Calculated properties

When a neutral Ti-on-Zr antisite (TiZr) in ordered Zr0.5Ti0.5O2 (Pnc2) (24-atom cell) is calculated with PBEsol0, the calculated widest band gap in the vicinity of the Fermi level is 5.144 eV and the calculated HOMO-LUMO gap is 5.144 eV. In the lab, undoped Zr0.5Ti0.5O2 (alloy, Pbcn) shows a band gap of 3.65 eV (diffuse reflectance at room temperature).

We ran HSE06@PBE on a (010)-oriented surface of AlGaInAs3 (Imm2) (6.2 Å film) and found that its calculated bandgap energy is 0.77 eV.

We ran PBEsol on a two-dimensional (2D) nanosheet of ordered GaSe0.5Te0.5 and found that its largest normal-mode wavenumber at the simulation cell's Brillouin-zone center is 296.9 cm-1.

When B replacing Zn in kesterite-type Cu2GeSe4Zn (substituted fraction x = 1/4) is calculated with PBE+rVV10L, the calculated HOMO-LUMO gap is 0.000 eV.

We ran revPBE on a two-dimensional (2D) nanosheet of GeTe and found that its electron affinity (EA) is 3.27 eV.

We ran MACE-MPA-0 (machine-learned potential) on a (11-20)-oriented surface of NbSc (P-6m2) (4.6 Å film) and found that its surface energy per unit area is 1.27 J/m^2.

When Sc2Y2Si3 (P-6m2) is calculated with PBEsol (remark: without LO-TO splitting), the highest phonon wavenumber at q = 0 (without LO–TO splitting) is 366 cm-1.

We ran PBEsol on ZnSe and found that its mean atomic volume is 22.4 Å³/atom. Experimentally, it has a volume of 22.76 Å³/atom (diffraction).

We ran revTPSS on AlMnSc2C (P4/mmm) (remark: doubtful: it includes the strain energy of another functional's geometry) and found that its excess enthalpy over a mechanical mixture of Pm-3m Mn3AlC and Pm-3m Sc3AlC is 11.48 meV atom⁻¹.

We ran SCAN on a (110)-oriented surface of zincblende CdS (F-43m) (6.2 Å film) and found that its electron affinity (EA) is 4.03 eV. As measured, CdS (P63mc) has an electron affinity of 4.5 eV (n-type).

When a (11-20)-oriented surface of ordered W0.5Mo0.5N (P3m1) (5.9 Å film) is calculated with r2SCAN, the electron affinity (EA) is 3.97 eV.

When Ni2AsBi (P-6m2) is calculated with PET-OMat-S (machine-learned potential), the formation energy from the elements is -0.08 eV atom⁻¹.

When a (010)-oriented surface of WGeSi (Cmcm) (8.1 Å film) is calculated with PW91, the workfunction is 4.33 eV.

When a neutral Se self-interstitial (Se_i) in TiSSe (P3m1) (27-atom cell) is calculated with PBE+D3(BJ), the average DOS within approximately ±0.4 eV of the Fermi level is 0.408 states/eV per atom.

We ran PBE on a neutral vacant Ge site (VGe) in ordered Sn0.5Ge0.5O2 (Cmmm) (24-atom cell) and found that its total magnetization of the cell is 4 Bohr magnetons and its largest local magnetic moment (spin contribution) is 0.343 Bohr magnetons.

We ran PET-OMAD-S (machine-learned potential) on a (100)-oriented surface of AlGa2As2Sb (Pmn21) (8.2 Å film) and found that its surface energy per unit area is 0.61 J/m^2.